AM05 run on orthorhombic MnFeCo₂Ni₄ (Pmm2) finished: net magnetization = 1.27 Bohr magnetons per atom
PBEsol run on tetragonal Fe₂Pt (I4/mmm) finished: net magnetization = 1.98 Bohr magnetons per atom
HSE06 run on VTaO2Se2 (Cmmm) finished: net magnetization = 0.00 Bohr magnetons per atom
r2SCAN run on trigonal KMgNiO₆I (P312), +3.6% biaxial strain in the (0001) plane finished: net magnetization = 0.20 Bohr magnetons per atom
PBE run on FeClBr, two-dimensional structure finished: net magnetization = 1.33 Bohr magnetons per atom
BLYP run on CsCl-type HgMn (Pm-3m) finished: net magnetization = 0.00 Bohr magnetons per atom
r2SCAN run on cubic PbCaFeNbO₆ (F4̄3m) finished: net magnetization = 0.50 Bohr magnetons per atom
PBE run on tetragonal manganese thiogallate (I4̄), spins alternating (110) planes finished: net magnetization = 0.00 Bohr magnetons per atom
r2SCAN run on BaSrMnO4 (Pna21) finished: net magnetization = 0.43 Bohr magnetons per atom
SCAN run on Mn2ReCSn (P4/mmm), +1% biaxial strain in the (001) plane, other dimensions held finished: net magnetization = 1.03 Bohr magnetons per atom
r2SCAN run on monoclinic AgAlV₃O₈ (Cm) finished: net magnetization = 0.23 Bohr magnetons per atom
PBEsol run on HfVO4 (P21/c), -0.8% uniaxial strain along [010] finished: net magnetization = 0.17 Bohr magnetons per atom
PBE+U run on orthorhombic Y₄AgNiO₈ (Cmmm) finished: net magnetization = 0.07 Bohr magnetons per atom
PBE run on cubic CdNi₃O₄ (Pm3̄m), +0.5% uniaxial strain along [111] (remark: doubtful) finished: net magnetization = 0.74 Bohr magnetons per atom
PBE run on monoclinic cobalt aluminide (C2/m), -1% biaxial strain in the (010) plane finished: net magnetization = 0.15 Bohr magnetons per atom
LDA run on trigonal Co₅Pt₂Cu (P3m1), +1% biaxial strain in the (0001) plane finished: net magnetization = 1.08 Bohr magnetons per atom
PBE+U run on rhombohedral Co₂ReCrO₆ (R3) finished: net magnetization = 0.10 Bohr magnetons per atom
PBEsol run on Ba2CoWO6 (Fm-3m), -0.75% biaxial strain in the (001) plane finished: net magnetization = 0.30 Bohr magnetons per atom [observed: unstrained Ba2CoWO6 (Fm-3m): saturation moment per atom 0.21 μB (in a saturating field, 1.6 K, pulsed-field magnetization)]
LDA run on cubic CoNi₃Al₄ (Im3̄m) finished: net magnetization = 0.00 Bohr magnetons per atom
PBE run on NiFe (C2/m), +3% uniaxial strain along [010], other dimensions held finished: net magnetization = 1.65 Bohr magnetons per atom [observed: unstrained Fe0.5Ni0.5 (alloy, Fm-3m): saturation moment per atom 1.65 μB (magnetisation)]
SCAN run on orthorhombic MnFeNi₂ (Pmm2) (remark: doubtful: the result may owe much to the strain of another method's geometry) finished: net magnetization = 1.87 Bohr magnetons per atom
PBE+U run on tetragonal GdMo₄Si₂ (P4₂/mnm) finished: net magnetization = 1.03 Bohr magnetons per atom
vdW-DF-cx run on tetragonal ordered MnSe₀.₂₅Te₀.₇₅ (P4mm) (remark: not the ground state) finished: net magnetization = 0.76 Bohr magnetons per atom
PBE run on CuCr2S4 (Fd-3m), at 5 GPa finished: net magnetization = 0.72 Bohr magnetons per atom [observed: CuCr2S4 (spinel, Fd-3m) at ambient pressure: saturation moment per atom 0.714 μB (approximate value)]
PBE run on trigonal CrNiTe₂ (P3̄m1), -1.5% uniaxial strain along [11-20] finished: net magnetization = 0.65 Bohr magnetons per atom
PBE run on tetragonal Co₂PtNi₉ (P4/mmm) finished: net magnetization = 0.80 Bohr magnetons per atom
PBEsol run on cubic Co₃CdN (Pm3̄m), spins alternating (111) planes finished: net magnetization = 0.00 Bohr magnetons per atom
PBE+U run on rhombohedral Sr₃IrFeO₆ (R3̄c) finished: net magnetization = 0.00 Bohr magnetons per atom
PBEsol run on spinel GeFe₂O₄, -0.75% biaxial strain in the (111) plane finished: net magnetization = 1.14 Bohr magnetons per atom
PBE run on orthorhombic Ti₄CoAl₇ (Pmmm) (remark: not the ground state) finished: net magnetization = 0.11 Bohr magnetons per atom
PBE run on monoclinic EuSrO₂ (P2/m), +1.2% uniaxial strain along [001] finished: net magnetization = 1.75 Bohr magnetons per atom
PBEsol run on IrMoS4, sheet finished: net magnetization = 0.16 Bohr magnetons per atom